Computed values

B3LYP run on sulvanite-type Cu3NbSe4, rhenium dopant on a niobium site, 1 in 4 (remark: doubtful) finished: calculated largest energy gap near the Fermi level = 1.628 eV; vs measured: Cu3NbSe4 (P-43m): optical gap = 2.17 eV (from a Tauc plot for direct transitions, at an unstated temperature, by diffuse reflectance, on a powder)
GGA-PBE run on tetragonal ordered CsCl0.5Br0.5 (P4/mmm), neutral chlorine interstitial, under +1.2% of biaxial strain in the (001) plane, 32-atom cell finished: calculated largest energy gap near the Fermi level = 3.071 eV, calculated HOMO-LUMO gap = 0.500 eV
HSE06 hybrid DFT run on trigonal ordered ZnS0.5Se0.5 (P3m1), cadmium dopant on a zinc site (next to 1 S and 3 Se), 1 in 18 finished: calculated largest energy gap near the Fermi level = 2.646 eV, calculated HOMO-LUMO gap = 2.646 eV
GGA-PBEsol run on KSnAs (P63mc), neutral K vacancy, 24-atom cell finished: calculated largest energy gap near the Fermi level = 0.397 eV, calculated HOMO-LUMO gap = 0.000 eV; vs measured: undoped KSnAs (P63mc): optical gap = 0.65 eV (from a Tauc plot for an indirect gap, at an unstated temperature, by diffuse reflectance)
HSEsol run on α-CuInSe2, titanium dopant on an indium site, 25% Ti finished: calculated largest energy gap near the Fermi level = 0.719 eV, calculated HOMO-LUMO gap = 0.719 eV, total magnetization of the cell = 1 Bohr magnetons, largest local magnetic moment (spin contribution) = 0.802 Bohr magnetons; vs measured: undoped CuInSe2 (chalcopyrite, I-42d): band gap = 1.04 eV (300 K)
HSE06@PBE run on orthorhombic tridymite (SiO2) (C2221), arsenic dopant on an oxygen site (site 2 of 3), 4.17% As finished: calculated largest energy gap near the Fermi level = 2.492 eV, calculated HOMO-LUMO gap = 2.410 eV, total magnetization of the cell = 1 Bohr magnetons, largest local magnetic moment (spin contribution) = 0.321 Bohr magnetons; vs measured: undoped SiO2 (phase not stated): band gap = 9.0 eV (indirect)
rev-vdW-DF2 run on rhombohedral ordered GaTe0.5Se0.5 (R3m), chlorine dopant on a selenium site, under -1.2% of biaxial strain in the (0001) plane (on the ordered crystal's own axes), 1 in 7 finished: calculated largest energy gap near the Fermi level = 0.452 eV, calculated HOMO-LUMO gap = 0.000 eV; vs measured: GaTe0.5Se0.5 (alloy, monoclinic, C2/m): band gap = 1.8 eV (nanostructure, photoluminescence)
HSE06 hybrid DFT run on trigonal Si3Ge2Sn (P3m1) finished: calculated largest energy gap near the Fermi level = 0.854 eV, calculated HOMO-LUMO gap = 0.854 eV
PBE+D3(BJ) run on rhombohedral ordered Sn0.2Si0.8C (R3m) finished: calculated largest energy gap near the Fermi level = 1.102 eV, calculated HOMO-LUMO gap = 1.102 eV
HSE06@PBE run on rhombohedral GeSb2Se2Te2 (R3m), neutral tellurium vacancy (3-fold site), 28-atom cell finished: calculated largest energy gap near the Fermi level = 0.401 eV, calculated HOMO-LUMO gap = 0.401 eV
DFT-LDA run on rhombohedral ScGaO3 (R3c) finished: calculated largest energy gap near the Fermi level = 3.895 eV, calculated HOMO-LUMO gap = 3.895 eV
WC run on orthorhombic ordered Hf0.25Zr0.25Ti0.5O2 (Imm2) finished: calculated largest energy gap near the Fermi level = 2.328 eV, calculated HOMO-LUMO gap = 2.328 eV
DFT-LDA run on beta-Ga2O3 (C2/m) finished: calculated largest energy gap near the Fermi level = 2.090 eV, calculated HOMO-LUMO gap = 2.090 eV; vs measured: band gap = 4.9 eV (bulk)
DFT-LDA run on MgSnO2 (Pm), neutral O vacancy (site 5 of 6), 24-atom cell finished: calculated largest energy gap near the Fermi level = 1.000 eV, calculated HOMO-LUMO gap = 0.000 eV
HSE06 hybrid DFT run on trigonal TiSnS3Se (P3m1), neutral selenium-on-sulfur antisite defect (site 1 of 6), 36-atom cell finished: calculated largest energy gap near the Fermi level = 0.472 eV, calculated HOMO-LUMO gap = 0.472 eV
HSE06@PBE run on K5Cl3Br2 (C2/m), neutral Br-on-Cl antisite (site 2 of 2), 30-atom cell finished: calculated largest energy gap near the Fermi level = 5.674 eV, calculated HOMO-LUMO gap = 5.674 eV